Q: What does DFT-PBE give for fcc Ag(0 0 1) surface (12.4-Å-thick slab)?
A: The DOS within ~0.2 eV of E$_{F}$ is 0.283 states/eV per atom.

Task: estimate the DFT-PBE result for Li$_{2}$TaNbO$_{6}$ (space group R3, no. 146).
Answer: volume per atom 10.9 Å³ per atom

Task: estimate the TPSS result for a neutral cadmium-site vacancy (V$_{Cd}$) (next to 1 Ag, 1 Au and 6 Li) in Li$_{2}$AuAgCd$_{4}$ (space group R3m, no. 160) (32-atom supercell, referenced to the pure elements) (remark: doubtful: it includes the strain energy of another functional's geometry).
Answer: formation enthalpy 0.92 eV

Task: estimate the DFT-PBE result for a neutral Cr vacancy in CuAl2-type CrSb2 (space group I4/mcm) (24-atom cell).
Answer: mean outward relaxation of the nearest neighbours around the defect 0.042 Å and largest displacement magnitude among host-lattice atoms 0.095 Å

Q: What does DFT-PBEsol give for Sc$_{3}$In$_{2}$N$_{5}$ (space group C2/m, no. 12)?
A: The B$_{0}$ is 198 GPa.

Q: What does DFT-HSE06 give for layered hexagonal AlN(11$\bar{2}$0) surface (space group P6$_{3}$/mmc, no. 194) (9.9-Å-thick slab)?
A: The CBM depth below vacuum is 2.34 eV.
Experimentally, AlN (P63mc) has an electron affinity of 1.9 eV.

Q: What does PBE+U give for MnFeAl2F10 (space group C2/m)?
A: The max. atomic spin moment m$_{s}$ is 4.709 μ_B.

Task: estimate the DFT-PBEsol result for HfWVC$_{3}$(11$\bar{2}$0) surface (space group P3m1, no. 156) (6.3-Å-thick slab).
Answer: work function Φ 4.06 eV

Task: estimate the DFT-PBEsol result for CoAg(11$\bar{2}$0) surface (space group P$\bar{6}$m2, no. 187) (5.3-Å-thick slab).
Answer: work function Φ 4.39 eV

Q: What does DFT-PBE give for cubic GaAs?
A: The volume per atom is 23.8 Å³ per atom.
Experimentally, it has a volume of 22.59 Å³/atom (diffraction).

Q: What does PET-OMAD-S (machine-learned potential) give for Hf$_{4}$CN$_{2}$ (space group I$\bar{4}$m2, no. 119)?
A: The frequency of the lowest Γ-point optical mode (negative values denote imaginary frequencies) is 129.9 cm⁻¹.

Q: What does DFT-PBEsol give for MgSiP$_{2}$(0 1 0) surface (space group Pna2$_{1}$, no. 33) (8.1-Å-thick slab)?
A: The calculated min. direct gap is 1.629 eV.
Experiment gives bulk MgSiP2 (chalcopyrite, I-42d) a band gap of 2.34 eV (UV-vis-NIR transmittance).

Task: estimate the DFT (LDA) result for BaCaMo2O8 (space group I-4).
Answer: calculated band gap 3.54 eV

Task: estimate the optB86b-vdW result for Ru$_{2}$Co$_{5}$Ge$_{2}$Si$_{2}$ (space group P3m1, no. 156).
Answer: DOS within ~0.4 eV of E$_{F}$ 1.032 states/eV per atom, spin polarization ratio near the Fermi energy -18.09 % and max. atomic spin moment m$_{s}$ 1.182 μ_B

Q: What does DFT-r2SCAN give for Si$_{2}$CGe(11$\bar{2}$0) surface (space group P3m1, no. 156) (6.9-Å-thick slab)?
A: The CBM depth below vacuum is 4.46 eV.

Q: What does DFT-PBEsol give for phenacite-type Ge$_{3}$N$_{4}$(0001) surface (7.7-Å-thick slab)?
A: The ionization potential (IP) is 5.98 eV.